Relaxed structures from a DFT study of interstitial Co in BN (P63/mmc)

They can include metastable forms and reference structures, such as a clean host or a free molecule. Learned potentials proposed many of the starting structures, and made any amorphous part.

A periodic cell (B48CoN48, charge -3), relaxed in DD-RSH-CAM with forces of up to 0.19 eV/Å left:
97
Lattice="3.7508 -6.4965 6.5286 -7.5016 0 6.5286 -5.001 -8.662 0" pbc="T T T"
B -3.762 -9.344 1.675
B -4.976 -7.251 1.677
N -5 -5.757 1.742
B -3.759 -5.056 1.743
B -1.253 -5.047 1.723
N -3.754 -3.607 1.702
N -2.494 -5.763 1.773
N -1.256 -3.605 1.772
B -2.509 -2.888 1.785
B -0.007 -2.868 1.829
B -2.499 -7.22 1.889
N -2.53 -1.457 1.883
N -6.281 -7.952 2.031
N -0.022 -1.456 2.032
B -1.278 -0.735 2.007
N -3.699 -7.913 2.1
B -5.013 -1.418 4.726
N -2.497 -11.56 4.84
N -8.745 -9.375 4.832
B -8.744 -7.932 4.812
N -0.012 -7.22 4.784
B 0.007 -5.77 4.837
N 1.237 -5.052 4.824
B -6.27 -3.595 4.845
N -5.006 -2.875 4.85
B -3.752 -12.295 4.869
N -5.006 -11.553 4.945
B -7.505 -10.098 4.917
B -4.998 -10.11 4.936
B -2.499 -10.122 4.881
N -3.748 -9.39 4.948
N -1.254 -9.387 4.851
B -6.248 -7.936 4.937
B -3.75 -7.943 4.915
B -1.247 -7.938 4.874
N -7.498 -7.212 4.922
B -7.501 -5.769 4.888
B -5.006 -5.774 4.925
B -2.505 -5.774 4.941
N -6.252 -5.05 4.899
N -3.756 -5.047 4.934
N -1.259 -5.05 4.922
B -3.766 -3.598 4.912
B -1.254 -3.609 4.938
N -2.507 -2.882 4.933
N -6.251 -9.383 4.965
N -5.001 -7.216 4.957
N -2.5 -7.216 4.959
Co 3.665 -6.549 6.565
N -6.243 -12.273 8.124
B -4.986 -11.554 8.146
B -7.496 -11.549 8.115
N -7.491 -10.107 8.124
N -4.994 -10.107 8.117
B -6.246 -9.381 8.104
B -3.746 -9.378 8.132
N -6.251 -7.941 8.081
N -3.75 -7.938 8.097
N -1.253 -7.942 8.139
B -2.503 -7.22 8.119
N -5.003 -5.764 8.103
N -2.498 -5.774 8.091
B -1.246 -5.057 8.144
B -3.752 -5.049 8.12
N -3.743 -3.605 8.109
N -3.745 -12.279 8.215
B -2.485 -11.553 8.216
N -9.982 -10.109 8.241
N -2.499 -10.101 8.159
B -8.753 -9.387 8.205
B -1.25 -9.384 8.174
N -8.737 -7.938 8.241
B -7.5 -7.218 8.16
B -5.002 -7.211 8.161
N -7.498 -5.768 8.186
N -0.005 -5.782 8.234
B -6.251 -5.037 8.168
N -6.253 -3.596 8.212
B -4.995 -2.869 8.188
B -3.744 -13.733 8.336
B -0.007 -7.225 8.26
N -5.058 -7.247 10.86
B -7.478 -14.42 11.049
N -8.726 -13.698 11.019
N -2.471 -7.2 11.045
B -6.247 -7.934 11.113
N -6.222 -13.699 11.198
B -8.742 -12.293 11.217
B -6.244 -12.265 11.28
N -7.496 -11.548 11.278
B -7.497 -10.107 11.318
B -4.992 -10.094 11.306
N -6.26 -9.391 11.26
N -3.753 -9.392 11.319
N -4.996 -11.546 11.357
B -3.8 -7.887 11.405
B -4.978 -5.841 11.412

A periodic cell (B48CoN48, charge -3, net moment 2 μB), relaxed in DD-RSH-CAM with forces of up to 0.14 eV/Å left:
97
Lattice="3.7508 -6.4965 6.5286 -7.5016 0 6.5286 -5.001 -8.662 0" pbc="T T T"
B -4.983 -7.246 1.598
N -4.994 -5.762 1.671
N -2.491 -5.767 1.705
B -3.756 -5.055 1.692
B -1.25 -5.039 1.679
N -3.754 -3.611 1.686
N -1.245 -3.598 1.722
B -1.269 -0.73 1.747
B -2.491 -7.218 1.798
B -2.508 -2.883 1.751
B 0.012 -2.87 1.777
N -2.537 -1.463 1.822
B -3.726 -9.377 1.891
N -6.278 -7.925 1.929
N -3.705 -7.941 1.934
N 0.03 -1.446 1.932
N 1.216 -5.037 4.749
B -3.761 -12.281 4.829
N -2.498 -11.56 4.846
B -8.736 -7.935 4.844
N -0.011 -7.217 4.804
B -0.007 -5.767 4.804
B -4.996 -1.428 4.792
N -5.008 -11.547 4.9
B -7.492 -10.106 4.893
B -5.001 -10.108 4.913
B -2.495 -10.122 4.897
N -8.736 -9.373 4.852
N -6.244 -9.382 4.934
N -3.744 -9.392 4.933
N -1.249 -9.389 4.885
B -6.239 -7.944 4.908
B -3.748 -7.948 4.919
B -1.247 -7.941 4.879
N -7.488 -7.212 4.906
N -4.992 -7.22 4.933
N -2.501 -7.223 4.925
B -7.493 -5.773 4.888
B -4.994 -5.781 4.906
B -2.507 -5.78 4.901
N -6.244 -5.053 4.894
N -3.75 -5.051 4.913
N -1.264 -5.051 4.876
B -6.256 -3.604 4.871
B -3.752 -3.607 4.899
B -1.255 -3.611 4.897
N -4.997 -2.88 4.868
N -2.499 -2.884 4.912
Co 3.298 -6.518 6.583
N -6.248 -12.274 8.123
B -4.993 -11.551 8.133
B -7.494 -11.545 8.123
N -7.489 -10.104 8.134
N -4.996 -10.105 8.115
N -2.501 -10.105 8.148
B -6.244 -9.377 8.114
B -3.746 -9.381 8.131
N -6.248 -7.937 8.109
N -3.749 -7.939 8.107
B -4.999 -7.215 8.125
B -2.501 -7.221 8.13
N -4.996 -5.773 8.107
N -2.5 -5.776 8.107
B -1.245 -5.059 8.14
B -3.749 -5.05 8.119
N -3.74 -3.608 8.121
N -3.751 -12.266 8.178
B -2.485 -11.554 8.177
B -8.74 -9.379 8.218
B -1.251 -9.386 8.175
N -8.733 -7.94 8.235
N -1.259 -7.945 8.159
B -7.496 -7.209 8.166
B -0.008 -7.229 8.246
N -7.494 -5.767 8.171
N -0.006 -5.78 8.209
B -6.244 -5.043 8.163
N -6.239 -3.605 8.213
B -4.989 -2.881 8.206
B -3.748 -13.716 8.288
N -9.977 -10.112 8.293
N -8.726 -13.698 11.127
N -5.036 -7.236 11.084
B -7.479 -14.423 11.197
B -6.251 -7.937 11.238
N -2.467 -7.199 11.21
N -6.226 -13.702 11.298
B -8.739 -12.283 11.282
B -6.237 -12.268 11.344
N -7.49 -11.547 11.342
N -6.253 -9.389 11.34
N -4.991 -11.545 11.39
B -7.494 -10.107 11.375
B -4.986 -10.099 11.37
N -3.745 -9.394 11.385
B -5.011 -5.778 11.373
B -3.761 -7.91 11.479

A periodic cell (B48CoN48, charge -3), relaxed in DD-RSH-CAM:
97
Lattice="3.7508 -6.4965 6.5286 -7.5016 0 6.5286 -5.001 -8.662 0" pbc="T T T"
B -5.016 -7.265 1.628
N -4.998 -5.765 1.702
N -2.497 -5.777 1.709
B -3.765 -5.059 1.701
B -1.254 -5.043 1.684
N -3.753 -3.612 1.694
N -1.245 -3.601 1.742
B -2.499 -7.232 1.805
B -2.509 -2.876 1.768
B 0.016 -2.868 1.821
B -1.258 -0.703 1.75
N -2.533 -1.462 1.859
B -3.723 -9.391 1.962
N -3.708 -7.953 1.979
N 0.036 -1.456 2.028
N -6.293 -7.907 2.114
N -0.009 -7.22 4.747
N 1.22 -5.039 4.706
B -5.003 -1.42 4.742
B -3.758 -12.288 4.814
N -2.495 -11.561 4.826
N -8.738 -9.375 4.849
B -8.74 -7.932 4.845
B 0.001 -5.768 4.773
N -5.006 -11.549 4.916
B -7.497 -10.099 4.902
B -5 -10.108 4.928
B -2.492 -10.123 4.891
N -1.246 -9.389 4.861
B -6.245 -7.939 4.914
B -3.747 -7.944 4.94
B -1.242 -7.939 4.858
N -7.494 -7.213 4.946
N -2.498 -7.219 4.935
B -7.495 -5.772 4.907
B -5.001 -5.777 4.925
B -2.502 -5.774 4.918
N -6.246 -5.053 4.908
N -3.752 -5.05 4.926
N -1.259 -5.051 4.88
B -6.266 -3.598 4.861
B -3.76 -3.6 4.905
B -1.253 -3.609 4.909
N -5.001 -2.878 4.859
N -2.503 -2.885 4.922
N -6.246 -9.384 4.955
N -3.743 -9.39 4.952
N -4.993 -7.218 4.958
Co 3.287 -6.516 6.549
N -6.244 -12.269 8.144
B -7.491 -11.548 8.13
N -7.489 -10.104 8.129
N -4.995 -10.098 8.122
B -6.243 -9.376 8.107
B -3.742 -9.376 8.135
N -6.25 -7.936 8.085
N -3.746 -7.936 8.098
B -7.496 -7.214 8.147
B -2.498 -7.219 8.128
N -4.998 -5.769 8.105
N -2.497 -5.773 8.1
B -3.747 -5.052 8.123
N -3.74 -3.606 8.119
N -3.751 -12.259 8.244
B -2.484 -11.552 8.214
B -4.987 -11.546 8.165
N -2.498 -10.101 8.159
B -8.74 -9.384 8.219
B -1.247 -9.383 8.176
N -8.737 -7.942 8.222
N -1.253 -7.943 8.156
B -4.996 -7.214 8.155
N -7.498 -5.768 8.163
B -1.241 -5.058 8.167
B -6.244 -5.046 8.167
N -6.239 -3.606 8.226
B -4.988 -2.886 8.219
N -9.973 -10.115 8.32
B 0.001 -7.227 8.277
N -0.007 -5.776 8.267
B -3.741 -13.715 8.406
N -5.045 -7.251 10.875
N -8.72 -13.7 11.029
B -7.476 -14.425 11.103
B -6.239 -7.938 11.119
N -2.462 -7.2 11.102
B -8.736 -12.294 11.23
N -6.224 -13.702 11.261
B -6.236 -12.269 11.322
N -7.489 -11.551 11.309
B -7.487 -10.109 11.342
B -4.982 -10.097 11.337
N -6.249 -9.393 11.283
B -5.001 -5.813 11.332
N -4.991 -11.548 11.387
N -3.747 -9.391 11.357
B -3.784 -7.882 11.448

A periodic cell (B48CoN48, charge +2, net moment 3 μB), relaxed in DD-RSH-CAM:
97
Lattice="3.7508 -6.4965 6.5286 -7.5016 0 6.5286 -5.001 -8.662 0" pbc="T T T"
B -1.244 -5.055 1.638
N -6.245 -7.943 1.701
N -3.757 -7.944 1.702
B -2.475 -7.205 1.669
N -2.499 -5.775 1.659
B -3.744 -5.045 1.698
N -3.749 -3.61 1.672
N -1.249 -3.608 1.655
B -2.503 -2.895 1.694
B 0.001 -2.912 1.665
N -2.507 -1.446 1.749
N 0 -1.434 1.707
B -3.717 -9.403 1.828
B -5.001 -7.179 1.839
N -5.001 -5.767 1.756
B -1.283 -0.74 1.827
B -3.758 -12.261 4.85
B -8.742 -7.94 4.843
B -0.014 -5.773 4.845
N 1.243 -5.048 4.779
B -6.245 -3.618 4.838
N -5.001 -11.546 4.887
N -2.502 -11.549 4.883
B -7.498 -10.11 4.902
B -5.003 -10.104 4.912
B -2.502 -10.1 4.908
N -8.752 -9.382 4.878
N -6.252 -9.382 4.898
N -3.752 -9.383 4.904
N -1.252 -9.382 4.912
B -6.251 -7.939 4.906
B -3.751 -7.938 4.919
B -1.257 -7.94 4.904
N -7.501 -7.217 4.875
N -5.001 -7.218 4.9
N -2.502 -7.217 4.909
N -0.002 -7.217 4.875
B -7.502 -5.773 4.867
B -5 -5.773 4.903
B -2.504 -5.773 4.908
N -6.252 -5.052 4.878
N -3.752 -5.051 4.91
N -1.253 -5.053 4.887
B -3.746 -3.612 4.902
B -1.251 -3.61 4.897
N -5.002 -2.886 4.875
N -2.499 -2.887 4.907
B -4.978 -1.457 4.861
Co 3.75 -6.495 6.527
N -6.253 -12.269 8.146
N -5 -10.105 8.144
B -6.249 -9.383 8.146
N -6.251 -7.939 8.144
B -7.495 -7.217 8.149
B -5.002 -7.218 8.134
B -2.502 -7.218 8.148
N -7.501 -5.774 8.142
N -5.001 -5.774 8.15
B -6.251 -5.056 8.145
B -3.75 -5.052 8.141
B -3.775 -13.699 8.192
N -3.751 -12.27 8.178
B -7.502 -11.547 8.157
B -5.007 -11.545 8.152
B -2.507 -11.538 8.216
N -7.5 -10.103 8.167
N -2.501 -10.104 8.176
B -8.739 -9.383 8.209
B -3.753 -9.383 8.15
B -1.251 -9.383 8.187
N -8.751 -7.94 8.178
N -3.752 -7.939 8.154
N -1.252 -7.939 8.179
B -0.011 -7.217 8.211
N -2.501 -5.774 8.156
N -0.001 -5.774 8.176
B -1.254 -5.046 8.152
N -6.251 -3.608 8.171
N -3.751 -3.61 8.166
B -4.995 -2.896 8.204
N -9.995 -10.109 8.274
B -7.47 -14.416 11.227
B -3.752 -7.978 11.215
B -5.035 -5.753 11.226
N -8.753 -13.722 11.347
N -6.246 -13.71 11.305
N -3.752 -9.389 11.297
B -6.249 -12.261 11.359
B -8.754 -12.244 11.389
N -7.503 -11.548 11.399
N -5.004 -11.547 11.381
B -7.509 -10.101 11.416
B -5.009 -10.111 11.355
N -6.253 -9.382 11.395
B -6.277 -7.951 11.385
N -4.995 -7.213 11.352
N -2.508 -7.213 11.353

A periodic cell (B48CoN48, net moment 1 μB), relaxed in HSE06 with forces of up to 0.19 eV/Å left:
97
Lattice="3.7508 -6.4965 6.5286 -7.5016 0 6.5286 -5.001 -8.662 0" pbc="T T T"
B -2.495 -7.214 1.643
N -2.5 -5.774 1.637
B -1.246 -5.053 1.646
B -3.739 -9.396 1.732
N -6.251 -7.94 1.743
N -3.754 -7.939 1.698
B -5.002 -7.198 1.7
N -5 -5.762 1.668
B -3.749 -5.047 1.653
N -3.751 -3.609 1.659
N -1.246 -3.611 1.692
B -2.502 -2.891 1.704
B 0.011 -2.901 1.732
N -2.517 -1.458 1.75
B -1.259 -0.747 1.738
N 0.015 -1.458 1.836
N -2.497 -11.543 4.846
B -3.752 -12.265 4.882
N -5.006 -11.547 4.91
B -7.504 -10.107 4.914
B -5.001 -10.107 4.917
B -2.5 -10.104 4.886
N -8.756 -9.384 4.895
N -6.253 -9.386 4.926
N -3.751 -9.381 4.917
N -1.248 -9.381 4.884
B -8.748 -7.941 4.869
B -6.252 -7.945 4.917
B -3.749 -7.94 4.92
B -1.247 -7.939 4.906
N -7.5 -7.22 4.896
N -5.002 -7.222 4.919
N -2.498 -7.219 4.914
N 0.002 -7.215 4.902
B -7.499 -5.777 4.884
B -4.999 -5.779 4.911
B -2.5 -5.775 4.915
B 0.007 -5.765 4.905
N -6.248 -5.058 4.895
N -3.751 -5.054 4.912
N -1.251 -5.053 4.912
N 1.243 -5.037 4.892
B -6.25 -3.617 4.874
B -3.751 -3.611 4.911
B -1.253 -3.61 4.917
N -5.003 -2.889 4.893
N -2.503 -2.887 4.92
B -5.001 -1.446 4.876
Co 3.427 -6.596 6.565
N -6.245 -12.267 8.136
B -7.494 -11.543 8.135
B -4.997 -11.543 8.145
N -7.495 -10.099 8.137
N -4.995 -10.1 8.139
B -6.245 -9.378 8.135
B -3.747 -9.375 8.141
N -6.25 -7.935 8.137
N -3.748 -7.933 8.136
B -7.499 -7.213 8.144
B -4.999 -7.213 8.133
B -2.496 -7.214 8.144
N -4.993 -5.772 8.129
N -2.496 -5.771 8.135
B -3.744 -5.047 8.137
B -1.246 -5.049 8.145
N -3.742 -3.603 8.135
B -3.756 -13.707 8.194
N -3.748 -12.268 8.166
B -2.499 -11.541 8.173
N -9.99 -10.106 8.194
N -2.5 -10.1 8.154
B -8.745 -9.381 8.158
B -1.249 -9.381 8.172
N -8.75 -7.936 8.152
N -1.249 -7.939 8.17
B 0.001 -7.22 8.21
N -7.496 -5.771 8.154
N 0.004 -5.772 8.178
B -6.242 -5.053 8.157
N -6.241 -3.611 8.19
B -4.991 -2.887 8.174
N -8.73 -13.684 11.179
B -7.495 -14.413 11.283
N -6.239 -13.708 11.338
B -8.743 -12.256 11.289
N -7.493 -11.536 11.34
B -3.75 -7.961 11.34
N -4.997 -7.221 11.326
N -2.502 -7.21 11.341
B -6.249 -12.265 11.354
N -4.997 -11.552 11.391
B -7.497 -10.098 11.388
B -5 -10.111 11.382
N -6.245 -9.378 11.396
N -3.749 -9.399 11.362
B -6.257 -7.939 11.397
B -4.983 -5.749 11.427

A periodic cell (B48CoN48, charge -1), relaxed in DD-RSH-CAM with forces of up to 0.17 eV/Å left:
97
Lattice="3.7508 -6.4965 6.5286 -7.5016 0 6.5286 -5.001 -8.662 0" pbc="T T T"
N -3.744 -7.936 1.748
B -2.492 -7.211 1.679
N -4.998 -5.764 1.724
N -2.493 -5.769 1.672
B -3.747 -5.05 1.694
B -1.241 -5.042 1.666
N -3.755 -3.614 1.701
N -1.243 -3.602 1.72
B 0.014 -2.885 1.74
B -1.288 -0.743 1.719
B -3.731 -9.393 1.8
B -5.003 -7.201 1.807
B -2.51 -2.888 1.773
N 0.026 -1.446 1.849
N -6.244 -7.919 1.861
N -2.544 -1.469 1.88
N -2.497 -11.548 4.849
B -8.742 -7.935 4.843
N -0.004 -7.212 4.835
B -0.002 -5.762 4.843
N 1.225 -5.029 4.811
B -6.254 -3.613 4.841
B -4.998 -1.429 4.785
B -3.759 -12.268 4.851
N -5.009 -11.54 4.9
B -7.501 -10.101 4.899
B -5.002 -10.101 4.915
B -2.495 -10.11 4.891
N -8.744 -9.376 4.859
N -6.251 -9.381 4.932
N -3.747 -9.384 4.921
N -1.248 -9.381 4.882
B -6.246 -7.94 4.916
B -3.745 -7.942 4.926
B -1.244 -7.935 4.885
N -7.492 -7.217 4.898
N -4.994 -7.22 4.928
N -2.499 -7.216 4.914
B -7.497 -5.774 4.879
B -4.999 -5.777 4.912
B -2.504 -5.771 4.911
N -6.244 -5.06 4.884
N -3.753 -5.048 4.914
N -1.261 -5.046 4.89
B -3.757 -3.601 4.899
B -1.255 -3.604 4.905
N -5.001 -2.881 4.856
N -2.504 -2.883 4.916
Co 3.268 -6.787 6.516
N -6.241 -12.267 8.14
B -7.49 -11.544 8.135
N -7.49 -10.1 8.138
N -4.995 -10.101 8.135
B -6.242 -9.375 8.132
B -3.747 -9.374 8.15
N -6.247 -7.933 8.127
N -3.749 -7.934 8.126
B -7.494 -7.209 8.147
B -4.995 -7.209 8.139
N -4.992 -5.766 8.125
N -2.489 -5.769 8.132
B -3.74 -5.049 8.139
N -3.738 -3.603 8.134
N -3.745 -12.265 8.205
B -4.993 -11.543 8.156
B -2.497 -11.541 8.208
N -9.982 -10.103 8.232
N -2.5 -10.101 8.169
B -8.738 -9.378 8.177
B -1.251 -9.382 8.198
N -8.745 -7.934 8.169
N -1.259 -7.942 8.194
B -2.5 -7.214 8.157
N -7.493 -5.766 8.157
N 0.01 -5.775 8.227
B -1.236 -5.052 8.162
B -6.239 -5.046 8.163
N -6.238 -3.603 8.196
B -4.986 -2.884 8.186
B -3.744 -13.706 8.268
B -0.008 -7.228 8.283
B -7.479 -14.42 11.184
N -8.721 -13.69 11.172
N -5.02 -7.224 11.157
N -2.469 -7.198 11.187
N -6.229 -13.702 11.3
B -8.739 -12.27 11.294
B -6.242 -12.265 11.341
N -7.491 -11.54 11.344
B -4.989 -10.105 11.347
N -6.248 -9.384 11.349
N -3.742 -9.412 11.323
B -6.248 -7.935 11.289
N -4.993 -11.551 11.378
B -7.492 -10.1 11.376
B -3.742 -7.942 11.406
B -4.998 -5.761 11.414
